Calculated properties

When the ilmenite-type sodium niobium oxide(10-11) surface (8.9 Å thin film) is calculated with PBE, the surface energy σ is 0.6 J m-2.
We ran HSE06@PBE on the ordered Ga<sub>0.25</sub>Al<sub>0.75</sub>N(010) surface in Cm, No. 8 (6.3 Å thin film) and found that its calculated band gap is 3.8 eV. In experiments on Ga0.25Al0.75N (alloy, wurtzite, P63mc), the band gap is 5.25 eV (film, 300 K, deep-UV photoluminescence).
When the Co<sub>2</sub>Ni<sub>3</sub>Cu<sub>2</sub>(11-20) surface in R3m, No. 160 (3.7 Å thin film) is calculated with PBE, the calculated band gap is 0.0 eV.
We ran PBE on CoAl (cobalt monoaluminide) in Pmmn, No. 59 and found that its unit-cell parameter a is 2.677 angstrom, its cell length b is 3.606 angstrom, its unit cell dimension c is 5.063 angstrom, its mass per unit volume is 5.838 g cm⁻³, its mean nearest-neighbor separation is 2.459 angstrom and its minimum interatomic distance is 2.459 angstrom. Measurements on CoAl (B2, Pm-3m) find a density of 6.14 g/cm³ (from lattice parameters).
When GeSb<sub>2</sub>Te<sub>4</sub> (GST-124) in R3m, No. 160 is calculated with LDA (remark: doubtful: it includes the strain energy of another functional's geometry), the enthalpy of formation is -0.1 eV/atom. In experiments on GeSb2Te4 (phase not stated), the formation enthalpy is -92 kJ/mol.
When ordered Zr<sub>0.25</sub>Ti<sub>0.75</sub>Li in I4mm, No. 107 is calculated with PET-OMat-S (machine-learned potential), the Hill-averaged shear modulus G<sub>H</sub> is 16.63 GPa, the VRH-averaged elastic modulus E is 42.08 GPa, the maximum zone-centre vibrational frequency of the computational cell is 360.4 cm^-1, the energy of mixing ΔE<sub>mix</sub> (reference states: ZrLi and TiLi, both in space group P4/nmm) is 10.04 meV atom⁻¹, the Voigt-Reuss-Hill Poisson ratio ν<sub>VRH</sub> is 0.265 and the polycrystalline P-wave velocity is 4.302 km/s.
When the CsCl-type ScAg(110) surface (9.6 Å thin film) is calculated with PBEsol, the surface energy σ is 1.3 J m-2.
We ran PBE on the (010) surface of FeNiB2 in Amm2 (5.8 Å film) and found that its E<sub>vac</sub> − E<sub>F</sub> is 4.7 eV.
When Sr<sub>2</sub>PbMgNb<sub>2</sub>O<sub>9</sub> in P-3m1, No. 164 is calculated with PBE (remark: doubtful: the cell and its end members may not have kept one structure), the energy of mixing ΔE<sub>mix</sub> (reference states: Sr<sub>3</sub>MgNb<sub>2</sub>O<sub>9</sub> and Pb<sub>3</sub>MgNb<sub>2</sub>O<sub>9</sub>, both in space group P-3m1) is 1.355 meV atom⁻¹.
We ran PBE+D3 on ordered Mg<sub>0.5</sub>Zn<sub>0.5</sub>Si<sub>0.5</sub>Ge<sub>0.5</sub>O<sub>3</sub> in R3, No. 146 and found that its atomic volume is 10 Å³/atom.
When the B2 CoTi(110) surface (12.7 Å thin film) is calculated with vdW-DF2 (remark: doubtful: it includes the strain energy of another functional's geometry), the surface energy σ is 1.7 J m-2.
When C<sub>N</sub> (site 2 of 3) in ordered Sc<sub>0.75</sub>In<sub>0.25</sub>N in Fmmm, No. 69 (substituted fraction x = 1/16) is calculated with PBEsol (remark: doubtful), the total magnetization of the cell is 0.185 μB and the largest local spin magnetic moment μ<sub>spin</sub> is 0.070 μB.
We ran vdW-DF-cx on the MgTaNbO<sub>6</sub>(100) surface in P-42<sub>1</sub>m, No. 113 (7.1 Å thin film) (remark: doubtful: it includes the strain energy of another functional's geometry) and found that its surface energy σ is 1.3 J m-2.
We ran PBE on InAlN2 in R3m and found that its calculated band gap is 0.9 eV. As measured, Al0.5In0.5N (alloy, wurtzite, P63mc) has an optical gap of 2.56 eV (film, sputtered on sapphire, degenerate n-type 10^20-10^21 cm-3, Burstein-Moss shifted).
When the wurtzite mercuric sulfide(10-10) surface (3.7 Å thin film) is calculated with PBE, the electron affinity is 4.6 eV.
When a (100) film of SiO2 (about 10 Å thick, with Se for the outermost O) is calculated with PBE, the E<sub>vac</sub> − E<sub>F</sub> is 3.6 eV.